Computed values

Sr2CaO3 (strontium calcium oxide) (space group P-3m1), biaxially strained by -1.2% in the (0001) plane / revPBE+D3 (remark: without LO-TO splitting) / highest phonon wavenumber at q = 0 (without LO–TO splitting) 482 1/cm
alpha-titanium (space group P6_3/mmc), biaxially strained by +0.5% in the (0001) plane / PET-MAD-S 1.6 (machine-learned potential) (remark: without LO-TO splitting) / highest phonon wavenumber at q = 0 (without LO–TO splitting) 192 1/cm
B3P2As (space group I-4m2), uniaxially strained by +0.5% along [100] / GFN1-xTB (tight binding) (remark: without LO-TO splitting) / highest phonon wavenumber at q = 0 (without LO–TO splitting) 761 1/cm
GeSi3 (space group P3m1) / DFT-r2SCAN (remark: without LO-TO splitting) / highest phonon wavenumber at q = 0 (without LO–TO splitting) 499 1/cm [experiment: Si0.75Ge0.25 (diamond-type random alloy, Fd-3m): highest zone-centre phonon 502 cm⁻¹ (film, 300 K, Raman scattering)]
molybdenum diselenide, freestanding sheet, biaxial strain ε∥ = -1.5% / PET-OMAD-S (machine-learned potential) (remark: without LO-TO splitting) / highest phonon wavenumber at q = 0 (without LO–TO splitting) 361 1/cm
Ga5AlP6 (gallium aluminum phosphide) (space group C222), biaxially strained by -1.2% in the (001) plane / DFT-PBEsol (remark: without LO-TO splitting) / highest phonon wavenumber at q = 0 (without LO–TO splitting) 448 1/cm
rock salt tantalum monocarbide / DFT-PBEsol (remark: without LO-TO splitting) / highest phonon wavenumber at q = 0 (without LO–TO splitting) 562 1/cm
NaLiCu2Se2 (sodium lithium copper selenide) (space group P4mm) / PW91 (remark: without LO-TO splitting) / highest phonon wavenumber at q = 0 (without LO–TO splitting) 251 1/cm
NaBiPI (space group R3m), on the lattice of AgBiPI / PET-OMat-S (machine-learned potential) (remark: without LO-TO splitting) / highest phonon wavenumber at q = 0 (without LO–TO splitting) 295 1/cm
rock-salt NaBr (space group Fm-3m) / DFT-PBE (remark: doubtful; without LO-TO splitting) / highest phonon wavenumber at q = 0 (without LO–TO splitting) 122 1/cm [experiment: NaBr (Fm-3m): highest zone-centre phonon 135 cm⁻¹ (film, far-infrared transmission)]
disilicon dinitride oxide (space group Cmc2_1), under 16 GPa / DFT (LDA) (remark: without LO-TO splitting) / highest phonon wavenumber at q = 0 (without LO–TO splitting) 1060 1/cm
BaSrTi2O6 (space group Amm2) / DFT-PBEsol (remark: without LO-TO splitting) / highest phonon wavenumber at q = 0 (without LO–TO splitting) 718 1/cm
intermetallic CoNiAl2 (space group Pm) / PET-OMat-S (machine-learned potential) (remark: without LO-TO splitting) / highest phonon wavenumber at q = 0 (without LO–TO splitting) 482 1/cm
RbLaS2 (rubidium lanthanum sulfide) (space group R-3m), biaxially strained by +2% in the (0001) plane / DFT-r2SCAN (remark: without LO-TO splitting) / highest phonon wavenumber at q = 0 (without LO–TO splitting) 230 1/cm
SrCaCr2O4 (space group I4/mmm) / SevenNet-0 (machine-learned potential) (remark: not the ground state; without LO-TO splitting) / highest phonon wavenumber at q = 0 (without LO–TO splitting) 524 1/cm
intermetallic WNb (space group Pm-3m), under 8 GPa / DFT (LDA) (remark: without LO-TO splitting) / highest phonon wavenumber at q = 0 (without LO–TO splitting) 250 1/cm
intermetallic FePdNi6 (space group P4/mmm) / EAM (force field) (remark: without LO-TO splitting) / highest phonon wavenumber at q = 0 (without LO–TO splitting) 300 1/cm
InBPSb (space group R3m), under 1.5 GPa / DFT-r2SCAN (remark: without LO-TO splitting) / highest phonon wavenumber at q = 0 (without LO–TO splitting) 692 1/cm
SiGeO4 (space group Cmmm) / DFT (LDA) (remark: without LO-TO splitting) / highest phonon wavenumber at q = 0 (without LO–TO splitting) 893 1/cm
IrCo3Si4 (space group R3), -3% biaxial strain in the (0001) plane / GFN1-xTB (tight binding) (remark: without LO-TO splitting) / highest phonon wavenumber at q = 0 (without LO–TO splitting) 429 1/cm
ZrWC2 (zirconium tungsten carbide) (space group P4/mmm) / DFT (LDA) (remark: without LO-TO splitting) / highest phonon wavenumber at q = 0 (without LO–TO splitting) 716 1/cm
Hf3WC4 (space group R-3m) / SevenNet-0 (machine-learned potential) (remark: without LO-TO splitting) / highest phonon wavenumber at q = 0 (without LO–TO splitting) 656 1/cm
AlBNP (space group R3m) / PET-OMAD-S (machine-learned potential) (remark: without LO-TO splitting) / highest phonon wavenumber at q = 0 (without LO–TO splitting) 835 1/cm
LiAg2Al (space group Fm-3m) / PET-MAD-S 1.6 (machine-learned potential) (remark: without LO-TO splitting) / highest phonon wavenumber at q = 0 (without LO–TO splitting) 365 1/cm